ZrSSe (P3m1) (on the lattice of SnSSe) was studied in PBE+D3(BJ) (remark: without LO-TO splitting), where its maximum zone-center phonon frequency (no LO-TO splitting) equals 296 cm⁻¹.

SiSn (Pmma) was studied in GFN1-xTB (tight binding) (remark: without LO-TO splitting), where its maximum zone-center phonon frequency (no LO-TO splitting) equals 459 cm⁻¹.

Within PET-OMat-S (machine-learned potential), Li$_{3}$LaBi$_{2}$ (P-3m1) (+2% biaxial strain in the (0001) plane, other dimensions held) (remark: without LO-TO splitting) is found to have a maximum zone-center phonon frequency (no LO-TO splitting) of 314 cm⁻¹.

Within DFT-PBE, wurtzite cadmium sulfide (P6$_{3}$mc) (remark: without LO-TO splitting) is found to have a maximum zone-center phonon frequency (no LO-TO splitting) of 281 cm⁻¹. Experiment gives CdS (F-43m) a highest zone-centre phonon of 246 cm⁻¹ (film, 4.1 nm, 100 K, in situ resonant Raman).

Pb$_{2}$ZnSeTe$_{2}$ (I4mm) was studied in PET-OMat-S (machine-learned potential) (remark: without LO-TO splitting), where its maximum zone-center phonon frequency (no LO-TO splitting) equals 150 cm⁻¹.

Co$_{4}$NiRuCu$_{2}$ (P2/m) was studied in PET-OMat-S (machine-learned potential) (remark: without LO-TO splitting), where its maximum zone-center phonon frequency (no LO-TO splitting) equals 299 cm⁻¹.

HfGeO4 (Cmmm) was studied in SevenNet-0 (machine-learned potential) (remark: without LO-TO splitting), where its maximum zone-center phonon frequency (no LO-TO splitting) equals 767 cm⁻¹.

InBAs2 (P-4m2) (+4.5% biaxial strain in the (001) plane) was studied in DFT (LDA) (remark: without LO-TO splitting), where its maximum zone-center phonon frequency (no LO-TO splitting) equals 553 cm⁻¹.